DFT results

## Sn₂Pt₂S₄Te₃Se, free-standing 2D crystal
HSEsol results
remark: doubtful: the gap is so narrow that the bands may be crossed or inverted
theoretical band-gap energy: 0.1 eV

## Bi4NO4Br (space group C2/m), -4.5% uniaxial strain along [010], other dimensions held
PBEsol results
mean nearest-neighbour distance: 2.292 angstrom
d_min(O–first shell): 2.169 angstrom
largest O–ligand distance in the first coordination shell: 2.437 angstrom

## CsBiF4 (space group R-3m)
PBEsol results
hole effective mass (harmonic mean over directions): 1.839 m_e

## W₂SSe₃, free-standing 2D crystal
PBEsol results
remark: doubtful
VBM depth below vacuum: 5.1 eV

## MgAl2HfO6 (space group P4/mmm)
PBE results
Debye temperature derived from elastic moduli: 675.5 K

## ScTi₆W (space group P6̄m2)
PET-OMAD-S (machine-learned potential) results
Voigt–Reuss–Hill shear modulus: 39.68 GPa
isotropic Young's modulus in the Voigt–Reuss–Hill (VRH) scheme: 107.2 GPa
elastic modulus C11: 176.7 GPa
elastic modulus C12: 92.61 GPa
elastic modulus C13: 86.49 GPa
elastic modulus C33: 197.3 GPa

## WMo₃Te₈ (space group Pmm2), -2% biaxial strain in the (010) plane
PBE0@PBE results
theoretical band-gap energy: 1.7 eV

## LiSbCr₂O₆ (space group Cmm2)
PBE+U results
atomic volume: 13 Å3/atom

## face-centered cubic niobium
r2SCAN results
DOS near EF (about ±0.2 eV): 1.386 states/eV per atom
mean magnitude of the group velocity on the Fermi surface: 5.121 10⁵ m/s

## Li2BiNbO6 (space group R3), +1% biaxial strain in the (10-10) plane
MACE-MPA-0+D3(BJ) (machine-learned potential) results
atomic volume: 11 Å3/atom

## chromium tribromide (CrBr₃), free-standing 2D crystal, +0.5% biaxial strain in its plane
PBE results
EA: 4.8 eV

## WTeO₆ (space group P4cc)
rSCAN results
remark: doubtful: it includes the strain energy of another functional's geometry
formation enthalpy: -1.6 eV per atom

## Co₂ZrV₂ (space group I4/mmm)
r2SCAN results
DOS near EF (about ±0.2 eV): 0.584 states/eV per atom

## Cs₃AuS (space group P6₃/mmc)
PBEsol results
atomic volume: 48 Å3/atom

## AuGaSe₂ (space group P3m1)
PBEsol results
formation enthalpy: -0.2 eV per atom

## cubic SrTiO3 (space group Pm-3m), +3% uniaxial strain along [001]
rigid-ion Morse (force field) results
strain energy per atom: 5.264 meV/atom
stress along the uniaxial loading direction (positive for tension): 4.513 GPa

## Na₂HgI₄ (space group I4̄), -2% biaxial strain in the (001) plane
PBEsol results
atomic volume: 42 Å3/atom

## TaNbC2 (space group C2/c)
PBEsol results
ρ: 11.26 g/cc
mean nearest-neighbour distance: 2.218 angstrom
unit cell dimension a: 10.89 angstrom
cell parameter along the b axis: 6.289 angstrom
c-axis length: 5.442 angstrom
lattice parameter β (conventional cell): 109.5 degrees

## BaCuNiP2 (space group I-4m2)
MACE-MPA-0 (machine-learned potential) results
elastic modulus C44: 35.99 GPa

## SnZr2MoS8 (space group P3m1)
optB88-vdW results
atomic volume: 22 Å3/atom

## CsRbZrCl₆ (space group F4̄3m)
PBE results
remark: without LO-TO splitting
highest phonon wavenumber at q = 0 (without LO–TO splitting): 310 1/cm

## TaNbVN3 (space group P-6m2), P-6m2 order with 0% unlike pairs
PBE results
theoretical band-gap energy: 0.0 eV

## HfZrO4 (space group Pc), +2% biaxial strain in the (010) plane, other dimensions held
PBEsol results
effective mass of electrons: 1.94 m_e

## wurtzite magnesium telluride (space group P6₃mc), +2.4% uniaxial strain along [0001]
PBE+D3 results
atomic volume: 33 Å3/atom
experiment: unstrained MgTe (P63mc): volume 33.00 Å³/atom (diffraction)

## PbCdS₂ (space group R3̄m)
r2SCAN results
remark: doubtful: it includes the strain energy of another functional's geometry
formation enthalpy: -0.7 eV per atom

## IrPdGe₂ (space group P2₁)
r2SCAN results
DOS near EF (about ±0.2 eV): 0.529 states/eV per atom

## Li₃NbS₄ (space group P4̄3m), +2.25% biaxial strain in the (001) plane, other dimensions held
PBEsol results
mean nearest-neighbour distance: 2.370 angstrom
d_min(S–first shell): 2.267 angstrom
largest S–ligand distance in the first coordination shell: 2.553 angstrom

## V₂W₂CN₃ (space group Pmm2)
r2SCAN results
remark: doubtful: it includes the strain energy of another functional's geometry
formation enthalpy: -0.6 eV per atom

## HfMoP₂ (space group Imm2), -1.6% uniaxial strain along [001]
PBE results
theoretical band-gap energy: 0.0 eV

## AuCrS2 (space group R-3m)
PBEsol+U results
largest single-site spin moment (m_max): 2.920 Bohr magnetons

## SnGeO4 (space group Cmmm)
PBE+D3(BJ) results
remark: without LO-TO splitting
highest phonon wavenumber at q = 0 (without LO–TO splitting): 777 1/cm

## MoReSe4 (space group Cm), -1.2% uniaxial strain along [100]
rev-vdW-DF2 results
atomic volume: 20 Å3/atom